Computed values

crystal  space group  system  experiment  method  remark  result
BaAu₃B₂  P6/mmm  -  -  DFT-r2SCAN  -  N(E) within ~0.2 eV of EF 0.362 states/eV per atom; ħω_p (directional average) 5.513 eV; Drude plasma frequency for light polarized in the basal plane 5.066 eV; Drude ħω_p (c-axis component) 6.313 eV; direction-averaged ρλ 12.34 10⁻¹⁶ Ω m²; ρλ figure of merit for basal-plane transport 13.60 10⁻¹⁶ Ω m²
delafossite cuprous aluminate  R3̄m  -3% biaxial strain in the (11-20) plane, other dimensions held  -  DFT-HSE06  -  calculated direct gap Eg,dir 3.897 eV
Cd₃Zn₅S₅Se₃  P3m1  -  -  LAK  doubtful: it includes the strain energy of another functional's geometry  heat of formation -0.94 eV atom⁻¹
Sr₂PtCu  R3m  -  -  MACE-MPA-0 (machine-learned potential)  -  GH 11.05 GPa; Hill Young's modulus EH 28.36 GPa; single-crystal elastic constant C11 57.17 GPa; single-crystal elastic constant C12 27.82 GPa; single-crystal elastic constant C13 7.07 GPa; single-crystal elastic constant C33 24.90 GPa
CaAg₂SiSe₃S  P1  -  -  MACE-MPA-0 (machine-learned potential)  -  Debye temperature from elastic constants 164.7 K
ZrO₂ (zirconium dioxide)  Pca2₁  +2.4% shear strain between [001] and [010]  -  DFT-r2SCAN  -  strain energy Es 1.763 meV atom⁻¹; shear stress 2.062 GPa
AlInV₂O₈  C2/m  -  -  MGGAC  doubtful  electron effective mass m* 5.54 m₀
Nd₃PbN  Pm3̄m  -  -  LDA+U  -  N(E) within ~0.2 eV of EF 0.584 states/eV per atom; spin polarization near the Fermi level 28.79 %; max. atomic spin moment ms 2.949 Bohr magnetons
AuInPd₂  P4/mmm  -  -  N12  -  lowest optical-branch frequency at the BZ center (negative for an imaginary mode) 114.0 1/cm
Ti₃Ga₅  Pmmm  -  -  r2SCAN+SOC  -  N(E) within ~0.2 eV of EF 0.465 states/eV per atom
LaYCN₂O₂  P3m1  -  -  DFT (LDA)  -  single-crystal elastic constant C33 218.5 GPa; single-crystal elastic constant C44 6.20 GPa; Poisson's ratio from the Hill-averaged bulk and shear moduli 0.419; longitudinal sound velocity vl (polycrystalline) 5.629 km/s; polycrystalline transverse sound velocity 2.106 km/s; Debye temperature from elastic constants 291.2 K
Sr₂PdAg  P4/mmm  -  -  DFT-PBEsol  -  N(E) within ~0.2 eV of EF 0.494 states/eV per atom; average Fermi velocity 5.732 10⁵ m/s; GH 18.67 GPa; Hill Young's modulus EH 48.36 GPa; single-crystal elastic constant C11 66.05 GPa; single-crystal elastic constant C12 26.77 GPa
Na₄ZnAs₂  R3̄m  -0.8% biaxial strain in the (0001) plane  -  DFT-r2SCAN  without LO-TO splitting  maximum zone-center phonon frequency (no LO-TO splitting) 337 1/cm
Mn₂SnTe₄  Cmmm  -  -  PET-OMat-S (machine-learned potential)  not the ground state  K0 38 GPa
ZrGaIn2  I4/mmm  -  -  PET-OMAD-S (machine-learned potential)  -  lowest optical-branch frequency at the BZ center (negative for an imaginary mode) 86.47 1/cm
Ca2ZnAl  Cmcm  -  -  DFT-HSE06  -  lowest optical-branch frequency at the BZ center (negative for an imaginary mode) 81.15 1/cm
Ba₂YAlO₅  Imma  on the lattice of Ba2InAlO5  -  MACE-MPA-0 (machine-learned potential)  -  lowest optical-branch frequency at the BZ center (negative for an imaginary mode) -65.61 1/cm
ordered RhZn₀.₅Mg₀.₅  P4/mmm  -  -  MS-PBEl  -  mean atomic volume 14.2 Å³/atom
Ba₄SnSiO₈  Pm  -  -  DFT-PBEsol  without LO-TO splitting  maximum zone-center phonon frequency (no LO-TO splitting) 857 1/cm
YGeS  P4/nmm  -  -  r2SCAN+SOC  -  heat of formation -1.55 eV atom⁻¹
InAl₃Ga₂N₆  Cm  -1.5% biaxial strain in the (001) plane  -  HSEsol  -  calculated band gap 3.80 eV
In₃Al₃As₂Sb₄  P3m1  -  -  DFT-PBEsol  -  lowest optical-branch frequency at the BZ center (negative for an imaginary mode) 25.34 1/cm
KInS₂  I4̄m2  -  -  mBJ  -  electron effective mass m* 0.38 m₀
wurtzite magnesium telluride  P6₃mc  at 4 GPa  MgTe (β, wurtzite, P63mc) at ambient pressure: band gap = 3.49 eV (direct)  GLLB-SC  -  calculated direct gap Eg,dir 5.022 eV
LiPd₂Sn  Fm3̄m  -  volume = 15.36 Å³/atom (diffraction)  DFT-HSE06  -  mean atomic volume 15.6 Å³/atom
ordered MoS₀.₂₅Te₁.₇₅  P3m1  -2% uniaxial strain along [0001]  -  r2SCAN+rVV10  without LO-TO splitting  maximum zone-center phonon frequency (no LO-TO splitting) 375 1/cm
CdS (cadmium sulphide)  R3m  -  CdS (F-43m): volume = 24.81 Å³/atom (diffraction)  DFT-r2SCAN  -  mean atomic volume 25.4 Å³/atom
ZrTa₃Ge₂  Fmm2  -  -  PET-OMat-S (machine-learned potential)  -  GH 90.62 GPa; Hill Young's modulus EH 231.8 GPa; Poisson's ratio from the Hill-averaged bulk and shear moduli 0.279; longitudinal sound velocity vl (polycrystalline) 4.923 km/s; polycrystalline transverse sound velocity 2.726 km/s; Debye temperature from elastic constants 347.0 K
MgPb2SnS4  C2/m  at 3 GPa  -  DFT-r2SCAN  without LO-TO splitting  maximum zone-center phonon frequency (no LO-TO splitting) 263 1/cm
Li2TiF6  P-31m  +3.38% shear strain between [0001] and [1-100]  -  DFT-HSE06  -  calculated direct gap Eg,dir 6.968 eV
Au4Mg3In5  P-43m  -  -  r2SCAN+rVV10  -  mean atomic volume 22.3 Å³/atom
Ta4Pd  I4/mmm  -  -  revTPSS  -  calculated band gap 0.00 eV